First-principles data

Calculations on Ba₃LaRuZnO₈ in #38 with DFT-PBEsol (remark: doubtful) yield a CBM effective mass of 1.75 m0.

Calculations on the (010) face of ScIn₂N₃ in #71 (7.0-Å-thick slab) with DFT-HSE06 yield an EA of 3.05 eV.

With DFT-PBEsol, we obtain for the (11-20) face of NiCu₅ in #164 (6.3-Å-thick slab) a surface energy per unit area of 2.08 J m⁻².

With DFT-r2SCAN, we obtain for a (001) film of Rh2B (about 8 Å thick) an average DOS within approximately ±0.2 eV of the Fermi level of 0.897 states/eV per atom.

With DFT (LDA), we obtain for Na₂LaSbS₄ in #10 a cell volume per atom of 23.0 A^3/atom.

Calculations on a neutral Sn-on-Si antisite (SnSi) (site 4 of 4) in SnSiGe₂ in #1 (32-atom cell, μi = μi(pure element)) with DFT-PBEsol yield a defect formation enthalpy ΔHf of 0.10 eV.

Calculations on the (100) face of Ni₈SnAs₂ in #2 (12.3-Å-thick slab) with MS-PBEl yield an average DOS within approximately ±0.2 eV of the Fermi level of 0.700 states/eV per atom.

With r2SCAN+rVV10, we obtain for cotunnite (PbCl2) in Pnma a calculated largest spacing between adjacent energy levels near the Fermi level of 4.261 eV and a calculated energy gap between occupied and unoccupied states of 4.261 eV. When it is measured, the band gap is 4.86 eV (probably a direct gap, at an unstated temperature, from optical spectra, on microcrystals embedded in NaCl).

Calculations on a thin (100)-oriented layer of nickel disulfide (t ≈ 9 Å, outermost S atoms replaced with Te) with DFT-r2SCAN yield a calculated bandgap of 0.00 eV.

Calculations on the (110) face of Hf₂TaRu in #123 (6.8-Å-thick slab) with DFT-r2SCAN yield a ⟨dNN⟩ of 2.747 Å, a film thickness (nucleus to nucleus) of 4.572 Å and a minimum atomic pair distance r_min of 2.649 Å.

With optB88-vdW, we obtain for Ti substituting for V in HfVGa in Imma (1 in 12) (remark: doubtful: it includes the strain energy of another functional's geometry) a ΔE_sub of -0.06 eV.

Calculations on the neutral Be vacancy (VBe) (12-fold site) in Be₁₇Ta₂ in #166 (38 atoms/cell) with BEEF-vdW yield an average DOS within approximately ±0.4 eV of the Fermi level of 0.193 states/eV per atom.

Calculations on Rh₂Ga₂Ge in #164 with DFT-PBEsol (remark: without LO-TO splitting) yield a highest optical phonon frequency at Γ of 235 cm⁻¹.

Calculations on CdZnO₂ in #1 with DFT-PBEsol yield a cell volume per atom of 13.7 A^3/atom.

With DFT-PBEsol, we obtain for BeCd4Se5 in I-4 a bulk modulus K of 57 GPa.

With DFT-PBEsol, we obtain for MgAu₂Zn in #71 a cell volume per atom of 16.2 A^3/atom.

Calculations on substitutional Nb on the Ti site (NbTi) in TiAl₂Cl₈ in #15 (site fraction 1/4) with rVV10 yield a net magnetic moment of the simulation cell (spin only) of 9 μB and a maximum site-projected spin moment of 2.057 μB.

Calculations on RbAmO2F2 in R-3m with DFT-HSE06 yield a net magnetization of 0.67 μ_B/atom.

Calculations on ScF3 in Pm-3m with GW (G0W0@HSE06) yield a calculated bandgap of 11.76 eV.

Calculations on the (010) face of Ga₂PAs in #11 (17.6-Å-thick slab) with DFT-r2SCAN yield a surface energy per unit area of 0.85 J m⁻².

Calculations on a (010) film of Ta2NbP (about 14 Å thick (on the ordered crystal's own axes), with V for the outermost Nb) with HSE03 yield an average DOS within approximately ±0.2 eV of the Fermi level of 0.620 states/eV per atom.

Calculations on Mn₂RuC₆N₆ in #162 with DFT-PBEsol yield a maximum site-projected spin moment of 4.180 μB.

Calculations on RbSr₂BiO₅ in #71 with MACE-MPA-0 (machine-learned potential) (remark: without LO-TO splitting) yield a highest optical phonon frequency at Γ of 560 cm⁻¹.

With r2SCANh, we obtain for a neutral Sc vacancy (6-fold site) in CaMgSc4O8 in R3m (28-atom cell) a calculated largest spacing between adjacent energy levels near the Fermi level of 2.918 eV, a calculated energy gap between occupied and unoccupied states of 1.357 eV, a net magnetic moment of the simulation cell (spin only) of 3 μB and a maximum site-projected spin moment of 0.783 μB.